Simulation summary

Calculations on NbW6MoPt4 (No. 6) with LAK yield a density of states within about 0.4 eV of the Fermi energy of 0.604 states/eV per atom.

Calculations on Co2Ni3Si10 (C2/m) (+2% biaxial strain in the (001) plane, other dimensions held) with PBE yield a density of states within about 0.4 eV of the Fermi energy of 0.210 states/eV per atom and an average in-plane normal stress (+ tensile, − compressive) of 6.184 GPa.

Calculations on SnSi2 (No. 156) (in the GeSi2 lattice) with PBEsol yield a density of states within about 0.4 eV of the Fermi energy of 0.108 states/eV per atom.

With r2SCAN, we obtain for alpha-Na2IrO3 (+2.4% axial strain in the [010] direction) a density of states within about 0.4 eV of the Fermi energy of 0.334 states/eV per atom, a spin polarization around the Fermi energy of -64.01 % and a largest local magnetic moment (spin contribution) of 0.452 Bohr magnetons. In experiments on unstrained Na2IrO3 (C2/m), the ordered moment is 0.22 μB (single crystal, for Ir, single-crystal neutron diffraction).

Calculations on Mg5AgAuZn5 (No. 6) ((010) in-plane biaxial strain of -1.5%) with PBEsol (remark: doubtful: the average over energy may be far from the value at the Fermi level itself, and can even change the other way) yield a density of states within about 0.4 eV of the Fermi energy of 0.337 states/eV per atom.

With PBEsol, we obtain for Li18Si3Ge5 (No. 156) a density of states within about 0.4 eV of the Fermi energy of 0.204 states/eV per atom.

Calculations on ZrSi5C3Ge3 (No. 156) with PBEsol yield a density of states within about 0.4 eV of the Fermi energy of 0.223 states/eV per atom.

Calculations on Ta3Nb5N8 (No. 156) ((0001)-plane biaxial strain: -2.4%, cell clamped out of plane) with PBE yield a density of states within about 0.4 eV of the Fermi energy of 0.096 states/eV per atom.

Calculations on MnCo2NiAl4 (Cmmm) with PBEsol yield a density of states within about 0.4 eV of the Fermi energy of 0.543 states/eV per atom, a spin polarization around the Fermi energy of -25.42 % and a largest local magnetic moment (spin contribution) of 1.315 Bohr magnetons.

Calculations on Ta2WCo9 (No. 160) (+0.75% axial strain in the [0001] direction) with PBE yield a density of states within about 0.4 eV of the Fermi energy of 0.948 states/eV per atom.

With MS2, we obtain for ZnTe (No. 63) a density of states within about 0.4 eV of the Fermi energy of 0.273 states/eV per atom.

With optB88-vdW, we obtain for W2MoReS8 (No. 44) (-3.6% axial strain in the [100] direction) a density of states within about 0.4 eV of the Fermi energy of 0.211 states/eV per atom, a strain energy of 13.30 meV atom⁻¹ and a uniaxial normal stress (compression negative) of -7.044 GPa.

With revPBE, we obtain for Ta2CS (No. 38) ((001) in-plane biaxial strain of +1.6%) (remark: doubtful: the average over energy may be far from the value at the Fermi level itself, and can even change the other way) a density of states within about 0.4 eV of the Fermi energy of 0.321 states/eV per atom.

Calculations on HfNbV2O8 (No. 3) (↑↓↑↓ spin stacking of (001) planes) with PBE (remark: doubtful) yield a density of states within about 0.4 eV of the Fermi energy of 0.532 states/eV per atom and a spin polarization around the Fermi energy of 0.97 %.

Calculations on α-SnO with PBE+D3(BJ) yield a density of states within about 0.4 eV of the Fermi energy of 0.045 states/eV per atom and an E − E(Cmce, form 1) of -123.5 meV atom⁻¹.

Calculations on GeBi2Ga2Se7 (No. 164) with rVV10 yield a density of states within about 0.4 eV of the Fermi energy of 0.182 states/eV per atom.